Simulation summary

crystal	symmetry	case	method	remark	result	expt.
Zr2Rh	I4/mcm	-	AM05	-	mean density of states in a window of roughly ±0.2 eV centred on EF 1.377 states/eV per atom	-
tetragonal Hg2GeSe4	No. 82	+1.5% isotropic strain within the (100) plane	PBEsol	-	strain energy per atom 1.293 meV/atom; mean in-plane stress σ∥ (positive = tensile) 0.553 GPa	-
D022 VPd3	I4/mmm	-	PBEsol	-	total magnetic moment per atom 0.1 μB per atom	-
ScNbO4	P-4m2	-	GW (G0W0 from PBE)	-	calculated E_gap 3.0 eV	ScNbO4 (monoclinic wolframite-type, P2/c): band gap = 4.8 eV (powder, UV-vis diffuse reflectance)
monoclinic SnSi4C2Ge3	No. 8	+2% isotropic strain within the (001) plane	GFN1-xTB (tight binding)	-	mean density of states in a window of roughly ±0.2 eV centred on EF 0.040 states/eV per atom; strain energy per atom 7.486 meV/atom; mean in-plane stress σ∥ (positive = tensile) 3.280 GPa	-
InB3P4	R3m	at 3 GPa	PET-OMat-S (machine-learned potential)	-	volume per atom 14 Å^3/atom	-
PbTaSbO6	F-43m	-	PBEsol	without LO-TO splitting	highest optical phonon frequency at Γ 916 1/cm	-
low quartz (SiO2)	-	-	PBEsol	-	relative total energy (Pna21 phase taken as zero) 2.85 meV/atom	-
tetragonal Pb2TiNbO6	No. 123	-	PW91	doubtful: the k-mesh, or the interpolation on it, may be too coarse	mean density of states in a window of roughly ±0.2 eV centred on EF 0.237 states/eV per atom	-
tetragonal CsRbClI	No. 99	(001) biaxial strain, ε∥ = -3.6%, ε⊥ = 0	PBEsol	without LO-TO splitting	highest optical phonon frequency at Γ 114 1/cm	-
tetragonal ordered PbS0.5Se0.5	No. 123	-	LDA	-	calculated smallest valence-to-conduction band gap at the same k-point 0.242 eV	PbS0.5Se0.5 (alloy, Fm-3m): band gap = 0.33 eV (300 K)
orthorhombic NiGe	-	(010) biaxial strain, ε∥ = -3%, ε⊥ = 0	r2SCAN	-	mean density of states in a window of roughly ±0.2 eV centred on EF 0.262 states/eV per atom	-